| compound | symmetry | system | theory | remark | theoretical band-gap energy [eV] | experimental value |
|---|---|---|---|---|---|---|
| trigonal GeMgN₂ | P3m1 | +1% (0001) biaxial strain | GW (G₀W₀@PBE) | - | 0.8 | GeMgN2 (Pna21): band gap = 4.28 eV (film, optical transmittance) |
| fluorite CdF₂ | - | - | GGA-PBE | - | 2.9 | band gap = 8.0 eV (approximate) |
| hexagonal BePbSSe | P6₃mc | - | HSE06@PBE | - | 0.8 | - |
| HfVTe₄ (hafnium vanadium telluride) | - | freestanding sheet | GGA-PBE | - | 0.0 | - |
| tetragonal intermetallic TaNb₂WRu₂ | P4mm | - | TPSS | - | 0.0 | - |
| Bi2OTe2 | P4/nmm | - | GW (G₀W₀@PBE) | - | 0.9 | - |
| Se | P3121 | - | r2SCAN+D4 | doubtful: it relaxed to a cell whose proportions differ from the given one's by over 8% | 1.1 | band gap = 1.86 eV |
| Li6AsO5Cl | F-43m | - | AM05 | - | 3.8 | - |
| monoclinic GeN₈Si₂Sn₃ | Pm | ε = +1.5% along [010], all other strain components zero | optB88-vdW | - | 1.0 | - |
| trigonal GaGe₂SbTe₅ | P3m1 | - | LAK | - | 0.0 | - |
| LiBPbO4 | I-4 | - | mBJ | - | 2.8 | - |
| trigonal Al₃AsP₂ | P3m1 | -1% [0001] uniaxial strain | HSE06@PBE | - | 2.2 | - |